GGA-PBEsol gives SnAuY [P6₃mc, hexagonal] (remark: doubtful) a resistivity from phonons at 300 K (in the basal plane) of 34.26 μΩ cm, a resistivity from phonons at 300 K (along c) of 94.55 μΩ cm, an electron-phonon coupling constant λ of 0.111 and an electrons' mean free path at 300 K of 28.05 nm. GGA-PBEsol predicts that TaTiC₂ [P4/mmm, tetragonal] has a resistivity from phonons at 300 K (in the basal plane) of 13.93 μΩ cm, a resistivity from phonons at 300 K (along c) of 12.89 μΩ cm, an electron-phonon coupling constant λ of 0.474 and an electrons' mean free path at 300 K of 7.202 nm. r²SCAN gives rock-salt HfC [Fm-3m] (+1% biaxial strain in the (001) plane) a resistivity from phonons at 300 K (in the basal plane) of 14.55 μΩ cm, a resistivity from phonons at 300 K (along c) of 13.52 μΩ cm, an electron-phonon coupling constant λ of 0.199 and an electrons' mean free path at 300 K of 22.80 nm. Experimentally, unstrained HfC (cubic (A1), Fm-3m) has a resistivity of 37 μΩ cm. GGA-PBEsol gives Ta2WCN2 [P3m1] (remark: doubtful) a resistivity from phonons at 300 K (in the basal plane) of 25.61 μΩ cm, a resistivity from phonons at 300 K (along c) of 60.02 μΩ cm, an electron-phonon coupling constant λ of 0.079 and an electrons' mean free path at 300 K of 26.06 nm. GGA-PBEsol predicts that Al₃Pt₂ [P3̄m1, trigonal] (-3% biaxial strain in the (0001) plane) has a resistivity from phonons at 300 K (in the basal plane) of 5.143 μΩ cm, a resistivity from phonons at 300 K (along c) of 8.864 μΩ cm, an electron-phonon coupling constant λ of 0.165 and an electrons' mean free path at 300 K of 30.93 nm. GGA-PBEsol gives Nb₂CN [P6̄m2, hexagonal] a resistivity from phonons at 300 K (in the basal plane) of 31.43 μΩ cm, a resistivity from phonons at 300 K (along c) of 35.24 μΩ cm, an electron-phonon coupling constant λ of 0.654 and an electrons' mean free path at 300 K of 4.165 nm. GGA-PBEsol gives RhAl [P3m1, trigonal] a resistivity from phonons at 300 K (in the basal plane) of 9.172 μΩ cm, a resistivity from phonons at 300 K (along c) of 30.18 μΩ cm, an electron-phonon coupling constant λ of 0.372 and an electrons' mean free path at 300 K of 7.334 nm. r²SCAN predicts that AlB2-type hafnium diboride [P6/mmm, hexagonal] (-2.4% uniaxial strain along [0001], other dimensions held) has a resistivity from phonons at 300 K (in the basal plane) of 4.329 μΩ cm, a resistivity from phonons at 300 K (along c) of 5.443 μΩ cm, an electron-phonon coupling constant λ of 0.131 and an electrons' mean free path at 300 K of 49.98 nm. Experiment gives unstrained HfB2 (P6/mmm) a resistivity of 8.8 μΩ cm (293 K) and a resistivity of 10 μΩ cm. GGA-PBEsol predicts that NaCl-type lanthanum monosulfide (+3% biaxial strain in the (001) plane) has a resistivity from phonons at 300 K (in the basal plane) of 18.82 μΩ cm, a resistivity from phonons at 300 K (along c) of 14.66 μΩ cm, an electron-phonon coupling constant λ of 0.394 and an electrons' mean free path at 300 K of 7.029 nm. In the lab, unstrained LaS (Fm-3m) shows a resistivity of 25 μΩ cm (295 K). In the lab, unstrained LaS (cubic, Fm-3m) shows a resistivity of 25 μΩ cm. GGA-PBEsol predicts that alpha-nickel(II) sulfide [P6₃/mmc, hexagonal] has a resistivity from phonons at 300 K (in the basal plane) of 52.69 μΩ cm, a resistivity from phonons at 300 K (along c) of 28.35 μΩ cm, an electron-phonon coupling constant λ of 0.807 and an electrons' mean free path at 300 K of 3.066 nm. GGA-PBEsol predicts that Mo₂Zr Laves phase (+2.4% biaxial strain in the (001) plane) has a resistivity from phonons at 300 K (in the basal plane) of 13.71 μΩ cm, a resistivity from phonons at 300 K (along c) of 14.07 μΩ cm, an electron-phonon coupling constant λ of 0.297 and an electrons' mean free path at 300 K of 9.143 nm. GGA-PBEsol predicts that D022 Ga₃Ta (+2.4% biaxial strain in the (001) plane) has a resistivity from phonons at 300 K (in the basal plane) of 37.31 μΩ cm, a resistivity from phonons at 300 K (along c) of 45.03 μΩ cm, an electron-phonon coupling constant λ of 0.256 and an electrons' mean free path at 300 K of 10.64 nm. GGA-PBEsol predicts that ε-ZrH2 [I4/mmm] has a resistivity from phonons at 300 K (in the basal plane) of 12.88 μΩ cm, a resistivity from phonons at 300 K (along c) of 12.26 μΩ cm, an electron-phonon coupling constant λ of 0.185 and an electrons' mean free path at 300 K of 16.54 nm. r²SCAN predicts that AlB2-type lutetium diboride has a resistivity from phonons at 300 K (in the basal plane) of 10.13 μΩ cm, a resistivity from phonons at 300 K (along c) of 10.38 μΩ cm, an electron-phonon coupling constant λ of 0.370 and an electrons' mean free path at 300 K of 11.95 nm. r²SCAN predicts that 211 MAX phase AlTi₂C has a resistivity from phonons at 300 K (in the basal plane) of 8.397 μΩ cm, a resistivity from phonons at 300 K (along c) of 32.25 μΩ cm, an electron-phonon coupling constant λ of 0.162 and an electrons' mean free path at 300 K of 15.67 nm. In the lab, AlTi2C (P63/mmc) shows a resistivity of 36 μΩ cm (211 MAX phase, 300 K). GGA-PBEsol gives WNbGeSi3 [P4mm] (remark: doubtful) a resistivity from phonons at 300 K (in the basal plane) of 13.10 μΩ cm.